Simulation summary

Q: What does PBEsol give for hafnium disilicide (HfSi$_{2}$) (P2$_{1}$/m, No. 11)?
A: The DOS within ~0.4 eV of E$_{F}$ is 0.278 states/eV per atom, the Voigt–Reuss–Hill shear modulus is 100.9 GPa, the isotropic Young's modulus in the Voigt–Reuss–Hill (VRH) scheme is 243.7 GPa, the Poisson's ratio (Hill) is 0.207, the v$_{L}$ (polycrystal) is 5.779 km s⁻¹ and the polycrystalline shear wave velocity is 3.511 km s⁻¹.

Q: What does PBEsol give for Pd4Au3Al (Fmmm) (remark: doubtful: the average over energy may be far from the value at the Fermi level itself, and can even change the other way)?
A: The DOS within ~0.4 eV of E$_{F}$ is 0.324 states/eV per atom.

Q: What does LDA give for substitutional Br on the Se site (site 5 of 5) in Pt$_{3}$ZrSe$_{5}$Te$_{3}$ (P3m1, No. 156) (1 of 15 replaced)?
A: The DOS within ~0.4 eV of E$_{F}$ is 0.383 states/eV per atom.

Q: What does HISS give for SnIn$_{2}$AgAu$_{2}$ (P-4m2, No. 115) (remark: doubtful)?
A: The DOS within ~0.4 eV of E$_{F}$ is 0.344 states/eV per atom.

Q: What does HISS give for a neutral Pd vacancy (12-fold site) in CaYPd5Si2 (P4/mmm) (36-atom cell)?
A: The DOS within ~0.4 eV of E$_{F}$ is 0.357 states/eV per atom.

Q: What does PBEsol give for AlCu$_{5}$Ni$_{6}$ (Immm, No. 71)?
A: The DOS within ~0.4 eV of E$_{F}$ is 1.120 states/eV per atom, the Voigt–Reuss–Hill shear modulus is 74.82 GPa, the isotropic Young's modulus in the Voigt–Reuss–Hill (VRH) scheme is 199.1 GPa, the Poisson's ratio (Hill) is 0.331, the v$_{L}$ (polycrystal) is 5.783 km s⁻¹ and the polycrystalline shear wave velocity is 2.909 km s⁻¹.

Task: estimate the r²SCAN result for In$_{4}$Cu$_{2}$Ag (Fmm2, No. 42).
Answer: DOS within ~0.4 eV of E$_{F}$ 0.367 states/eV per atom

Q: What does r²SCAN give for a neutral Y-on-Pd antisite (site 3 of 4) in YNb2Pd9 (I4/mmm) (24-atom cell)?
A: The DOS within ~0.4 eV of E$_{F}$ is 0.473 states/eV per atom.

Task: estimate the r2SCAN+D3(BJ) result for TaZrHfTe$_{6}$ (Cm, No. 8).
Answer: DOS within ~0.4 eV of E$_{F}$ 0.431 states/eV per atom and enthalpy of mixing ΔH$_{mix}$ from the C2/m end members Hf$_{2}$TaTe$_{6}$ and Zr$_{2}$TaTe$_{6}$ -0.389 meV per atom

Task: estimate the r²SCAN result for substitutional Fe on the Al site in D0c AlPt$_{3}$ (1 of 8 replaced).
Answer: DOS within ~0.4 eV of E$_{F}$ 0.513 states/eV per atom, spin polarisation in the vicinity of the Fermi level -0.22 % and highest spin magnetic moment among all atomic sites 3.654 μB

Task: estimate the HSE12 result for Sr2Pd4P3 (I-4m2).
Answer: DOS within ~0.4 eV of E$_{F}$ 0.258 states/eV per atom

Q: What does PBEsol give for a neutral O vacancy (5-fold site) in BaO2F (R3m) (32-atom cell)?
A: The DOS within ~0.4 eV of E$_{F}$ is 0.869 states/eV per atom.

Task: estimate the LDA result for a neutral Ni vacancy in Al$_{4}$CuNi (P-3m1, No. 164) (supercell size: 24 atoms).
Answer: DOS within ~0.4 eV of E$_{F}$ 0.388 states/eV per atom

In experiments on AlCo2Ta (Fm-3m), the ordered moment is 0.75 μB (for Co).
Q: What does PBEsol give for AlCo$_{2}$Ta (Fm-3m, No. 225)?
A: The DOS within ~0.4 eV of E$_{F}$ is 0.553 states/eV per atom, the spin polarisation in the vicinity of the Fermi level is -5.75 % and the highest spin magnetic moment among all atomic sites is 0.978 μB.

Task: estimate the PBEsol result for a neutral Mn vacancy in MnCo4Ga3 (R-3m) (32-atom cell).
Answer: DOS within ~0.4 eV of E$_{F}$ 0.713 states/eV per atom, spin polarisation in the vicinity of the Fermi level 21.18 % and highest spin magnetic moment among all atomic sites 2.874 μB

Q: What does MS-B86bl give for substitutional Na on the Mo site in WC-type molybdenum mononitride (P-6m2, No. 187) (1 of 27 replaced)?
A: The DOS within ~0.4 eV of E$_{F}$ is 0.502 states/eV per atom.

Q: What does HSE06 give for CrNb$_{2}$TaN$_{2}$ (P4/nmm, No. 129)?
A: The DOS within ~0.4 eV of E$_{F}$ is 0.381 states/eV per atom.

Q: What does PBEsol give for neutral antisite Ga on the Nb sublattice in GaZn$_{2}$Nb (P4/mmm, No. 123) (supercell size: 32 atoms)?
A: The DOS within ~0.4 eV of E$_{F}$ is 0.246 states/eV per atom.

Q: What does AM05 give for dititanium carbide (Ti$_{2}$C) (I4$_{1}$/amd, No. 141)?
A: The DOS within ~0.4 eV of E$_{F}$ is 0.530 states/eV per atom.

Task: estimate the PBEsol result for substitutional Zn on the Ge site in Ti$_{3}$Ge (Pm-3n, No. 223) (1 of 8 replaced).
Answer: DOS within ~0.4 eV of E$_{F}$ 1.359 states/eV per atom

Q: What does LDA give for substitutional Ni on the Cu site in Cu$_{4}$CsS$_{3}$ (P4/mmm, No. 123) (1 of 16 replaced)?
A: The DOS within ~0.4 eV of E$_{F}$ is 0.531 states/eV per atom, the spin polarisation in the vicinity of the Fermi level is -4.57 %, the total magnetic moment per cell is 1.017 μB and the highest spin magnetic moment among all atomic sites is 0.505 μB.

Task: estimate the HSE06 result for Cu$_{5}$Sc (F-43m, No. 216).
Answer: DOS within ~0.4 eV of E$_{F}$ 0.440 states/eV per atom, Voigt–Reuss–Hill shear modulus 39.69 GPa, isotropic Young's modulus in the Voigt–Reuss–Hill (VRH) scheme 106.6 GPa, single-crystal elastic constant C11 163.8 GPa, single-crystal elastic constant C12 88.06 GPa and single-crystal elastic constant C44 40.95 GPa

Task: estimate the r²SCAN result for a neutral Ag vacancy in Cu$_{6}$AgIr (P4/mmm, No. 123) (supercell size: 32 atoms).
Answer: DOS within ~0.4 eV of E$_{F}$ 0.595 states/eV per atom

Task: estimate the r²SCAN result for Si$_{3}$C (P-3m1, No. 164).
Answer: DOS within ~0.4 eV of E$_{F}$ 0.158 states/eV per atom